Computed values

spinel Sn3N4 in Fd-3m was studied in DFT (PBEsol), where its isotropic shear modulus μ (Hill approximation) equals 98.34 GPa, its Hill Young's modulus E_H equals 248.8 GPa, its elastic stiffness coefficient c44 equals 129.5 GPa, its Vickers hardness predicted by an empirical model equals 14.85 GPa and its speed of sound (shear waves, polycrystal) equals 3.645 km/s. When Sn3N4 (Fd-3m) is measured, the shear modulus is 64 GPa (γ, spinel, nanoindentation) and the Vickers hardness is 11 GPa (γ, spinel).
triclinic Bi3As5O12 in P1 was studied in SevenNet-0+D3(BJ) (machine-learned potential), where its isotropic shear modulus μ (Hill approximation) equals 8.92 GPa, its Hill Young's modulus E_H equals 23.44 GPa and its Poisson's ratio from the Hill-averaged bulk and shear moduli equals 0.314.
hcp Zn ((11-20) in-plane biaxial strain of +2.25%) was studied in vdW-DF (remark: without LO-TO splitting), where its highest Γ-point phonon frequency equals 155 1/cm. As measured, unstrained Zn (hcp, P63/mmc) has a highest zone-centre phonon of 4.57 THz (80 K, Γ3+ mode).
MgZnBr4 in P2/m was studied in rev-vdW-DF2, where its formation energy per atom equals -1.41 eV/atom.
Within DFT-LDA, MoReSe4 in P-6m2 (at 4.5 GPa) is found to have a near-Fermi-level density of states (DOS, window half-width ≈ 0.2 eV) of 0.468 states/eV per atom.
tetragonal ZrV2H4 (zirconium vanadium hydride) in I4_1/a ((110) in-plane biaxial strain of +2.4%) was studied in MACE-MPA-0 (machine-learned potential), where its strain energy equals 7.958 meV atom⁻¹ and its half-trace of the in-plane stress tensor (compression negative) equals 6.123 GPa.
A sheet of Bi2Te2S was studied in HSE06 hybrid DFT, where its ionisation energy equals 5.95 eV.
CuCd in Pm-3m was studied in DFT (PBEsol), where its near-Fermi-level density of states (DOS, window half-width ≈ 0.2 eV) equals 0.257 states/eV per atom and its ⟨v_F⟩ equals 13.99 10⁵ m/s.
orthorhombic SnO2 (tin oxide) in Pbca was studied in rigid-ion Morse (force field), where its isotropic shear modulus μ (Hill approximation) equals 95.16 GPa, its Hill Young's modulus E_H equals 244.5 GPa, its Poisson's ratio from the Hill-averaged bulk and shear moduli equals 0.285, its polycrystalline longitudinal sound velocity equals 6.866 km/s, its speed of sound (shear waves, polycrystal) equals 3.766 km/s and its Debye temperature Θ_D from the average sound velocity equals 539.6 K. In the lab, SnO2 (P42/mnm) shows a shear modulus of 101 GPa (single crystal, Voigt-Reuss-Hill average of ultrasonic elastic constants), a Young's modulus of 263 GPa (298 K), a Poisson's ratio of 0.29 (298 K), a longitudinal speed of sound of 7.046 km/s (single crystal, Voigt-Reuss-Hill average of ultrasonic elastic constants) and a Debye temperature of 570 K. In the lab, SnO2 (rutile, P42/mnm) shows a transverse speed of sound of 3.818 km/s (298 K, Hill average from single-crystal constants, ultrasonic pulse).
GaAl2 in P-3m1 was studied in PET-MAD-S 1.6 (machine-learned potential), where its mean atomic volume equals 16.2 Å³/atom.
cubic Ge3N4 in I-43d was studied in mBJ, where its calculated E_g equals 3.16 eV.
Within DFT (PBE), TiSiO4 in I-4 (on the lattice of GeSiO4) (remark: without LO-TO splitting) is found to have a highest Γ-point phonon frequency of 980 1/cm.
rutile-type TeO2 was studied in PBEsol+D3(BJ), where its isotropic shear modulus μ (Hill approximation) equals 48.39 GPa, its Hill Young's modulus E_H equals 132.3 GPa, its elastic stiffness coefficient c11 equals 185.9 GPa, its elastic stiffness coefficient c12 equals 152.4 GPa, its elastic stiffness coefficient c13 equals 141.5 GPa and its elastic stiffness coefficient c33 equals 268.3 GPa. As measured, TeO2 (P41212) has a Young's modulus of 45 GPa. As measured, TeO2 (paratellurite, P41212) has a shear modulus of 19 GPa (298 K, isotropic average).
cubic NaLaSn2O6 (sodium lanthanum tin oxide) in Fm-3m (12 GPa) was studied in DFT (PBE), where its mass per unit volume equals 6.512 g/cc, its mean nearest-neighbour distance equals 2.156 Å and its shortest Sn nearest-neighbor distance equals 1.991 Å.
orthorhombic Ta2VC3 (tantalum vanadium carbide) in Immm ((100) in-plane biaxial strain of -0.75%) was studied in DFT-LDA, where its cell parameter a equals 3.073 Å, its b equals 4.299 Å, its unit-cell parameter c equals 9.080 Å, its mass per unit volume equals 12.43 g/cc, its mean nearest-neighbour distance equals 2.137 Å and its shortest Ta–X distance (X in the first shell) equals 2.150 Å.
Within GW (G₀W₀@PBE), Ga2CS in P3m1 is found to have a calculated E_g of 1.84 eV.
Within DFT (PBEsol), orthorhombic intermetallic AgCuAu2Sn2 in Cmcm is found to have a min. optical phonon freq. at Γ (imag. as negative) of 30.87 1/cm.
monoclinic SnSi2O6 in C2 (16 GPa) was studied in DFT-LDA, where its electron effective mass m* equals 0.43 m₀.
monoclinic Nd8Co4O17 (neodymium cobalt oxide) in C2 was studied in PBE+U, where its formation energy per atom equals -2.96 eV/atom.
Ga4PAs3 in Amm2 (-1.5% biaxial strain in the (001) plane) was studied in PBEsol+SOC, where its directionally averaged hole effective mass (harmonic mean) equals 0.106 m₀.
monoclinic SnGe2Si3N8 in C2/m was studied in DFT (PBEsol), where its min. optical phonon freq. at Γ (imag. as negative) equals 118.3 1/cm.
Within DFT (PBEsol), tetragonal KLaRu2O6 (potassium lanthanum ruthenium oxide) in I-42m ((001) in-plane biaxial strain of -0.75%) is found to have a mean atomic volume of 11.8 Å³/atom.
Within DFT-LDA, rhombohedral ScSbSe2Te in R3m (remark: without LO-TO splitting) is found to have a highest Γ-point phonon frequency of 258 1/cm.
tetragonal Ge3Si2C in I-4m2 was studied in SevenNet-l3i5 (machine-learned potential), where its K_0 equals 91 GPa.
Within DFT-LDA, Li2NbSbO6 in R3 (R3 order with 54% unlike pairs) is found to have an energy difference ΔE with respect to the R3 arrangement having 46% dissimilar-atom pairs of 11.37 meV atom⁻¹.
Within DFT (PBE), SnGeSe2 in R-3m is found to have a formation energy per atom of -0.31 eV/atom.
orthorhombic K3PS2Se2 in Fmm2 was studied in DFT-LDA, where its mean atomic volume equals 26.5 Å³/atom.
monoclinic ZrCl4 (zirconium chloride) in P2/c was studied in PBE+D3(BJ), where its cell parameter a equals 6.326 Å, its b equals 7.406 Å, its unit-cell parameter c equals 6.209 Å, its mass per unit volume equals 2.809 g/cc, its mean nearest-neighbour distance equals 2.395 Å and its β (conventional cell) equals 108.7 °. When it is measured, a = 6.361, b = 7.407, c = 6.256 Å (X-ray diffraction, on the paper's own axes) and the density is 2.8 g/cm³ (specific gravity).
Y2O3 in P6/mmm was studied in DFT (PBEsol), where its mean atomic volume equals 18.2 Å³/atom. In the lab, Y2O3 (Ia-3) shows a volume of 14.90 Å³/atom (295 K, diffraction).
Within PET-OMAD-S (machine-learned potential), monoclinic Cd3SnSe2Te2 in C2/m ((001) in-plane biaxial strain of +2%) is found to have a mean atomic volume of 26.1 Å³/atom.
Within DFT (PBE), FeSi-type RuSi in P2_13 (4.5 GPa) is found to have a min. optical phonon freq. at Γ (imag. as negative) of 161.4 1/cm.
Within DFT (PBE), orthorhombic WPN3 in Amm2 is found to have a calculated E_g of 0.00 eV.